V8AlGe2 [C2/m, #12] was studied in r2SCAN, where its lattice constant a equals 12.48 Å, its lattice constant b equals 4.250 Å, its lattice constant c equals 6.461 Å, its density equals 6.449 g/cm³, its mean distance to the nearest neighbour equals 2.489 Å and its β of the conventional cell equals 119.4 °.

Within HSE06, Mn substituting for Zn (4-fold site) in Zn2TiO4 [P4322] (1 in 8) is found to have a lattice constant a of 6.025 Å, a lattice constant c of 8.426 Å, a mean distance from the doped site to its 4 nearest neighbours of 2.033 Å and a change in volume per atom of 0.963 %.

Sc substituting for Nb in Nb2CrFe3 [P63/mmc] (1 in 12) was studied in r2SCAN (remark: doubtful), where its lattice constant a equals 4.896 Å, its lattice constant c equals 7.999 Å, its mean distance from the doped site to its 16 nearest neighbours equals 2.915 Å and its change in volume per atom equals 0.513 %.

Within r2SCAN, a substitutional Ge impurity at the As site (Ge_As) in Al3AsSb2 [I-4m2, #119] (1-in-9 replacement) is found to have a lattice constant a of 4.253 Å, a lattice constant c of 18.04 Å, a mean distance from the doped site to its 4 nearest neighbours of 2.491 Å and a change in volume per atom of 0.127 %.

Within r2SCAN, TaVCo [P4/nbm, #125] is found to have a lattice constant a of 5.895 Å, a lattice constant c of 9.623 Å, a density of 11.55 g/cm³, a mean distance to the nearest neighbour of 2.451 Å and a mean distance from Co to its 10 nearest neighbours of 2.499 Å.

Within r2SCAN, PtAgCu8Al2 [P1] is found to have a lattice constant a of 3.660 Å, a lattice constant b of 3.752 Å and a lattice constant c of 11.37 Å.

Within r2SCAN, a substitutional Sr impurity at the In site (Sr_In) in InGaZnO4 [R3m, #160] (1-in-4 replacement) is found to have a lattice constant a of 3.399 Å, a lattice constant c of 25.32 Å, a mean distance from the doped site to its 6 nearest neighbours of 2.429 Å and a change in volume per atom of 2.900 %.

TiCu2Al [P63/mmc, #194] was studied in r2SCAN, where its lattice constant a equals 4.106 Å and its lattice constant c equals 7.591 Å.

Within PBEsol, a substitutional Mn impurity at the Fe site (Mn_Fe) in FeCo3Ga2 [P-3m1, #164] (25% Mn substitution) is found to have a lattice constant a of 3.991 Å, a lattice constant c of 9.813 Å, a mean distance from the doped site to its 8 nearest neighbours of 2.453 Å and a change in volume per atom of 0.046 %.

A substitutional In impurity at the Si site (In_Si) in Mg2SnSiN4 [I-42m, #121] (1-in-5 replacement) was studied in r2SCAN, where its lattice constant a equals 4.548 Å, its lattice constant c equals 9.660 Å, its mean distance from the doped site to its 4 nearest neighbours equals 2.132 Å and its change in volume per atom equals 3.530 %.

Within r2SCAN, BaW2O6 [P-31m, #162] is found to have a lattice constant a of 5.424 Å, a lattice constant c of 5.485 Å, a density of 7.141 g/cm³, a mean distance to the nearest neighbour of 2.056 Å and a mean distance from W to its 6 nearest neighbours of 1.973 Å.

A substitutional Zn impurity at the Mg site (Zn_Mg) in MgTi [P4/nmm, #129] (1-in-18 replacement) was studied in r2SCAN, where its lattice constant a equals 2.871 Å, its lattice constant c equals 9.324 Å, its mean distance from the doped site to its 12 nearest neighbours equals 3.048 Å and its change in volume per atom equals -1.265 %.

Ba2Cd2As3 [C2/m] was studied in r2SCAN, where its lattice constant a equals 17.33 Å, its lattice constant b equals 4.585 Å and its lattice constant c equals 12.82 Å. Experiment gives it a = 17.188, b = 4.547, c = 12.725 Å (170 K, X-ray diffraction, on the paper's own axes).

Within PBEsol, CrPt [P4/mmm, #123] is found to have a lattice constant a of 2.631 Å, a lattice constant c of 3.801 Å, a density of 15.60 g/cm³, a mean distance to the nearest neighbour of 2.631 Å and a mean distance from Cr to its 12 nearest neighbours of 2.650 Å.

A substitutional In impurity at the Al site (In_Al) in Ca2MgAl3 [R-3m, #166] (1-in-24 replacement) was studied in r2SCAN, where its lattice constant a equals 5.793 Å, its lattice constant c equals 14.07 Å, its mean distance from the doped site to its 6 nearest neighbours equals 2.959 Å and its change in volume per atom equals 0.667 %.

A substitutional Sb impurity at the In site (Sb_In) in chalcopyrite CuInSe2 [I-42d, #122] (10% Sb substitution) was studied in r2SCAN, where its lattice constant a equals 5.820 Å, its lattice constant c equals 11.72 Å, its mean distance from the doped site to its 4 nearest neighbours equals 2.779 Å and its change in volume per atom equals 1.005 %.

Within r2SCAN, Mg3Pt2Au [P4/mmm] is found to have a lattice constant a of 3.024 Å and a lattice constant c of 10.57 Å.

Within HSE06, a substitutional In impurity at the Ga site (In_Ga) (site 1 of 5) in Ga5Al2N7 [R3m, #160] (20% In substitution) is found to have a lattice constant a of 3.198 Å, a lattice constant c of 55.19 Å, a mean distance from the doped site to its 4 nearest neighbours of 2.088 Å and a change in volume per atom of 4.935 %.

MgGa2SnN4 [I-42m, #121] was studied in r2SCAN, where its lattice constant a equals 4.647 Å and its lattice constant c equals 9.338 Å.

Within r2SCAN, K2ScTlI6 [R3] is found to have a lattice constant a of 8.526 Å and a lattice constant c of 21.57 Å.

Within r2SCAN, a substitutional Zn impurity at the vanadium site (Zn_V) in zircon-type ScVO4 [I41/amd, #141] (1-in-6 replacement) is found to have a lattice constant a of 6.775 Å, a lattice constant c of 6.222 Å, a mean distance from the doped site to its 4 nearest neighbours of 1.850 Å and a change in volume per atom of 1.549 %.

Within r2SCAN, SrAuZnGa2 [I-4m2, #119] is found to have a lattice constant a of 4.446 Å and a lattice constant c of 10.53 Å.

PtAgO2 [C2/m, #12] was studied in r2SCAN, where its lattice constant a equals 10.62 Å, its lattice constant b equals 3.081 Å, its lattice constant c equals 6.453 Å, its density equals 10.57 g/cm³, its mean distance to the nearest neighbour equals 2.054 Å and its β of the conventional cell equals 94.83 °.

A substitutional Zn impurity at the Al site (Zn_Al) (site 2 of 2) in Al2B4N5As [R3, #146] (1-in-8 replacement) was studied in r2SCAN, where its lattice constant a equals 5.000 Å, its lattice constant c equals 15.11 Å, its mean distance from the doped site to its 4 nearest neighbours equals 2.023 Å and its change in volume per atom equals 0.195 %.

Within r2SCAN, Ta3WMo8 [P1, #1] is found to have a lattice constant a of 5.295 Å, a lattice constant b of 6.379 Å and a lattice constant c of 6.926 Å.

Ti2Rh [I4/mmm, #139] was studied in r2SCAN, where its lattice constant a equals 3.050 Å and its lattice constant c equals 9.806 Å. As measured, Ti2Rh (I4/mmm) has a = 3.06, c = 9.81 Å (MoSi2 type, alloy with 30 at.% Rh).

Within r2SCAN, BaSi2 [P6/mmm, #191] is found to have a lattice constant a of 4.133 Å and a lattice constant c of 5.107 Å. Experiment gives BaSi2 (P6/mmm) a = 4.39, c = 4.83 Å (diffraction).

A substitutional Nb impurity at the W site (Nb_W) in CrWN2 [Pmm2, #25] (12.5% niobium, -1.6% biaxial epitaxial strain on (001), i.e. {10-10} referred to the hexagonal parent cell) was studied in PBEsol, where its lattice constant a equals 2.694 Å, its lattice constant b equals 2.727 Å, its lattice constant c equals 4.830 Å, its mean distance from the doped site to its 6 nearest neighbours equals 2.131 Å and its change in volume per atom equals 0.195 %.

Within r2SCAN, CaScIn6 [P4/mmm, #123] is found to have a lattice constant a of 4.584 Å and a lattice constant c of 9.186 Å.

Within r2SCAN, a substitutional Co impurity at the Ni site (Co_Ni) in SrCuNiP2 [I-4m2, #119] (1-in-5 replacement) is found to have a lattice constant a of 4.031 Å, a lattice constant c of 9.770 Å, a mean distance from the doped site to its 4 nearest neighbours of 2.286 Å and a change in volume per atom of 0.287 %.

Mo2Ru5 [R-3m, #166] was studied in r2SCAN, where its lattice constant a equals 2.713 Å and its lattice constant c equals 46.66 Å.

Within r2SCAN, Sn substituting for Ga in Hf4FeGa [P4/mcc] (1 in 4) is found to have a lattice constant a of 6.470 Å, a lattice constant c of 5.585 Å, a mean distance from the doped site to its 10 nearest neighbours of 2.937 Å and a change in volume per atom of 1.948 %.